According to PET-OMat-S (machine-learned potential), LiCdSb (No. 186) has a polycrystalline shear modulus in the Voigt-Reuss-Hill approximation of 14.44 GPa, an aggregate Young's modulus Y (VRH) of 36.72 GPa, an elastic stiffness coefficient c11 of 59.70 GPa, an elastic stiffness coefficient c12 of 31.88 GPa, an elastic stiffness coefficient c13 of 7.76 GPa and an elastic stiffness coefficient c33 of 40.29 GPa.

According to HLE17, Rb2Na2STe (No. 99) has a conduction-band effective mass of 0.33 mₑ.

At the LDA level, Ga3BP4 (No. 160) (remark: doubtful: it includes the strain energy of another functional's geometry) shows an E_f of -0.23 eV per atom.

According to PBEsol+U, scheelite-type scandium orthovanadate (No. 88) (+1.5% (001) biaxial strain) has an average volume per atom of 10.6 Å³ per atom. In the lab, unstrained ScVO4 (I41/amd) shows a volume of 11.79 Å³/atom (296 K, diffraction).

At the r2SCAN level, Pb3CdTe3S (No. 47) shows an E_f of -0.50 eV per atom.

At the MACE-MPA-0 (machine-learned potential) level, TiIr (No. 65) (-1.5% (001) biaxial strain) shows an average volume per atom of 14.7 Å³ per atom. In experiments on unstrained TiIr (P4/mmm), the volume is 15.21 Å³/atom (diffraction).

At the optB86b-vdW level, Li2HfO3 (Cmmm) shows a calculated energy band gap of 4.06 eV.

According to PBEsol, Mg2ScZn (No. 99) (remark: doubtful) has a mean Fermi velocity ⟨vF⟩ of 3.917 10⁵ m/s.

At the LDA level, WSn2S5Te (No. 156) shows an average volume per atom of 20.4 Å³ per atom.

According to PET-MAD-S 1.6 (machine-learned potential), Rb2KPdCl6 (No. 87) has an elastic stiffness coefficient c44 of 4.08 GPa, a max. Γ phonon freq. (computed cell) of 329.9 cm⁻¹, a ν_VRH of 0.347, a longitudinal wave speed cL in a polycrystal of 3.238 km s⁻¹, an isotropic aggregate VS of 1.566 km s⁻¹ and a θD^el of 169.6 K.

According to r2SCAN, In2GaN3 (No. 164) has a lowest optical phonon frequency at Γ (imaginary shown as negative) of 81.07 cm⁻¹, a mean phonon thermal conductivity κph at a temperature of 300 K of 4.354 W/(m·K), a lattice thermal conductivity κ⊥ (normal to c) at 300 K of 4.215 W/(m·K), a κL along the c axis at 300 K of 4.632 W/(m·K) and a Tr(κL)/3 at 300 K with zero isotopic mass variance of 4.359 W/(m·K).

According to PBEsol, Sr3PdAs4 (No. 71) has an average volume per atom of 26.4 Å³ per atom.

At the HSE06 level, GaSiO3 (No. 162) shows an E_f of -2.17 eV per atom.

At the HSE06 level, Sc2ZrO (No. 65) shows an E_f of -1.52 eV per atom.

At the PET-OMat-S (machine-learned potential) level, Sr2STe (No. 160) shows a mean phonon thermal conductivity κph at a temperature of 300 K of 2.450 W/(m·K), a lattice thermal conductivity κ⊥ (normal to c) at 300 K of 2.424 W/(m·K), a κL along the c axis at 300 K of 2.501 W/(m·K) and a Tr(κL)/3 at 300 K with zero isotopic mass variance of 2.475 W/(m·K).

According to HSE06, V2InN (No. 166) has a density of electronic states g(E) within roughly 0.2 eV on either side of the Fermi level of 0.645 states/eV per atom and a mean Fermi velocity ⟨vF⟩ of 4.145 10⁵ m/s.

At the sX-LDA level, VClBr3 (Pmn21) shows a calculated energy band gap of 1.85 eV.

At the HSE06 level, In4BP4Bi (No. 44) shows a density of electronic states g(E) within roughly 0.2 eV on either side of the Fermi level of 0.097 states/eV per atom.

At the r2SCAN level, Zn4InGaO7 (No. 194) (-3.6% (11-20) biaxial strain) shows a c lattice constant of 31.65 angstrom, a crystal density of 6.256 g/cm^3, an average nearest-neighbor distance ⟨dNN⟩ of 1.935 angstrom, a smallest first-neighbour distance of gallium of 1.891 angstrom, a longest Ga–neighbour distance in the first coordination sphere of 1.924 angstrom and a strain component in the direction normal to (11-20) of 4.266 %. When unstrained Zn4InGaO7 ((1,4)-type, P63/mmc) is measured, a = 3.284, c = 32.89 Å.

According to r2SCAN+rVV10, W3MoSe4Te4 (No. 25) has an E_f of -0.38 eV per atom.

At the DD-RSH-CAM level, cubic calcium zirconium hexafluoride ((001) in-plane biaxial strain of +2.4%, no out-of-plane cell relaxation) shows a calculated energy band gap of 14.28 eV.

At the PET-OMAD-S (machine-learned potential) level, BiSb3O8 (No. 5) ((001) in-plane biaxial strain of +3%, no out-of-plane cell relaxation) shows an E_strained − E_unstrained of 18.23 meV/atom and an average of the two in-plane principal stresses (tension taken as positive) of 6.975 GPa.

At the r2SCAN level, Nb4RuAlN2 (No. 187) shows a basal-plane resistivity due to electron-phonon scattering at 300 K of 66.49 μΩ·cm, a phonon resistivity ρph parallel to c at T = 300 K of 221.2 μΩ·cm, an e-ph coupling constant of 1.015 and an electron mean free path λ (300 K) of 2.074 nm.

At the r2SCAN+rVV10 level, NbV3Fe4Sb4 (No. 215) shows a calculated energy band gap of 0.47 eV.